1. Mn-Rh-Pt compound MnRhPt6 [I4/mmm]: LDA (remark: doubtful: it includes the strain energy of another functional's geometry) formation energy -0.13 eV/atom
2. Ti2SiN [R-3m]: r2SCAN+SOC density of states within about 0.2 eV of the Fermi level 0.645 states/eV per atom, mean Fermi velocity 4.247 10⁵ m/s
3. barium palladium sulfide BaPd2S4 [P2_1/m], ε_biax = +0.8% in the (001) plane: PBE0-1/3 calculated smallest direct gap 3.416 eV
4. U-Al compound UAl2 [Fd-3m], uniaxial strain ∥ [001]: +3%: PBEsol+SOC net magnetic moment 0.69 μB/atom
5. W-Ag compound WAg [Pm-3m]: PBEsol+SOC calculated band gap 0.00 eV
6. PbHg4Se2Te3 [I-4m2]: AM05 (remark: doubtful: it includes the strain energy of another functional's geometry) formation energy -0.20 eV/atom
7. ZrMoSi2C4 [P3m1]: r2SCAN+SOC density of states within about 0.2 eV of the Fermi level 0.253 states/eV per atom
8. titanium molybdenum germanide TiMo5Ge2 [P-4m2], under an applied pressure of 4 GPa: PBEsol volume 14.5 Å³/atom
9. TiSn2O6 [P-31c]: MS0 calculated band gap 3.02 eV
10. ordered Sc0.6Ga0.4N [I-4m2]: r²SCAN hole mass (harmonic mean over directions) 1.079 m_e
11. magnesium tin sulfide Mg2SnS4 [P-3m1]: MACE-MPA-0 (machine-learned potential) lowest optical phonon at the zone centre (negative if imaginary) 72.42 cm⁻¹
12. tantalum nickel germanide TaNiGe [P4/nmm]: MACE-MPA-0 (machine-learned potential) volume 14.7 Å³/atom
13. rubidium sodium manganese hydride Rb2NaMnH6 [P-3m1]: r²SCAN (remark: doubtful) hole mass (harmonic mean over directions) 5.481 m_e
14. Au-Co compound Au7Co [Fm-3m], cell parameters taken from Ir7Co: PBEsol (remark: doubtful) shear modulus (Hill average) 71.34 GPa, Young's modulus (Hill average) 202.8 GPa, Poisson's ratio (Hill average) 0.421, longitudinal speed of sound in a polycrystal 4.902 km/s, transverse speed of sound in a polycrystal 1.806 km/s, elastic Debye temperature 255.5 K
15. BaTa2Sb2O11 [Cm]: HSE06 calculated band gap 4.23 eV
16. Ti-V-Mo compound Ti2V3Mo [R-3m]: PBEsol elastic constant C33 272.3 GPa, elastic constant C44 39.38 GPa, Poisson's ratio (Hill average) 0.385, longitudinal speed of sound in a polycrystal 6.017 km/s, transverse speed of sound in a polycrystal 2.600 km/s, elastic Debye temperature 355.5 K
17. lanthanum germanide LaGe [P6_3/mmc], optimized from the NiAs prototype: PBEsol formation energy -0.46 eV/atom
18. BTe3O3F15 [P63/m]: rVV10 volume 14.4 Å³/atom; vs measured: volume 15.40 Å³/atom (diffraction)
19. Sc-Ir-Tl compound Sc4Ir2Tl [R-3m]: N12 volume 19.6 Å³/atom
20. Ti-V-Cr compound TiV5Cr2 [I4/mmm]: r2SCAN+rVV10 (remark: doubtful: a missing or small moment may come from starting with too little spin, or none) volume 13.0 Å³/atom
21. C2N2Se3 [Pnma]: LDA mean electron effective mass 0.65 m_e
22. Pt-Pd-Zn compound Pt5PdZn4 [P4/mmm]: PBEsol calculated band gap 0.00 eV
23. C4Cl3CoO4Ge [R3]: PET-OMAD-S+D3(BJ) (machine-learned potential) elastic constant C44 3.50 GPa, Poisson's ratio (Hill average) 0.303
24. Pb4Cd2O4BrCl3 [P1], ε_biax = +1.5% in the (010) plane: LDA calculated band gap 2.12 eV
25. cobalt silicide Co3Si [P6_3/mmc]: GFN1-xTB (tight binding) volume 10.5 Å³/atom
26. UGe2 [Cmmm], +1.5% biaxial strain in the (100) plane: PET-OMat-S (machine-learned potential) energy relative to the unstrained cell 3.510 meV/atom, mean in-plane stress, positive in tension 1.879 GPa
27. magnesium mercury zinc telluride MgHg2Zn2Te5 [C222]: HSE06 density 6.121 g/cm³, mean distance to the nearest neighbour 2.732 Å, lattice constant a 6.375 Å, lattice constant b 31.87 Å, lattice constant c 6.379 Å
28. calcium copper oxide CaCuO2 [Cmmm], ε_biax = -3% in the (010) plane: r²SCAN volume 11.1 Å³/atom
29. Li-Cu compound Li7Cu [Fmmm]: r²SCAN bulk modulus 19 GPa
30. Mn2Hg2SeTe3 [P3m1]: MACE-MPA-0 (machine-learned potential) shear modulus (Hill average) 12.64 GPa, Young's modulus (Hill average) 34.25 GPa, elastic constant C11 58.29 GPa, elastic constant C12 34.93 GPa, elastic constant C13 26.73 GPa, elastic constant C33 61.23 GPa
31. cesium indium molybdenum oxide CsInMo2O8 [P-3m1], uniaxial strain ∥ [11-20]: -2.4%: r²SCAN volume 20.1 Å³/atom
32. C5H5Br2N [Pca2_1], under an applied pressure of 1.5 GPa: rVV10 (remark: without LO-TO splitting) highest zone-center phonon frequency 3145 cm-1